First-principles data

(010) Na2SO4-V surface, d_slab = 4.9 Å
functional: LDA
calculated band gap: 4.61 eV

ordered Sn0.5Si1.5GeC (P3m1, trigonal), neutral silicon antisite on the germanium site (3-fold site), 32-site supercell
functional: GFN1-xTB (tight binding)
density of states within about 0.4 eV of the Fermi level: 0.106 states/eV per atom

(110) zinc-blende AlN surface, d_slab = 6.2 Å
functional: PBE+D3
calculated smallest direct gap: 2.747 eV
expt.: AlN (F-43m): smallest direct gap 5.93 eV (film, spectroscopic ellipsometry)

ordered HgSe0.5Te0.5 (R3m, rhombohedral), neutral selenium vacancy, 28-atom supercell, elemental reference states
functional: PBEsol+D3(BJ)
remark: doubtful: it includes the strain energy of another functional's geometry
formation energy: 1.73 eV

LiGaS2 (Pmn21), (100) surface, 17.1 Å film
functional: PBEsol
electron affinity: 3.93 eV

NbMoB4 (P6/mmm)
functional: PBEsol
calculated band gap: 0.00 eV

(0001) hexagonal CrSi2 surface, d_slab = 4.2 Å
functional: PBEsol
work function: 4.64 eV
expt.: CrSi2 (P6222): work function 3.7 eV

ordered Ge0.75Si0.25O2 (C2, monoclinic), indium substitutional on germanium (site 2 of 2), substitution level 1/6
functional: PBEsol
net spin moment of the cell: 1 μB
largest spin moment on one atom: 0.203 μB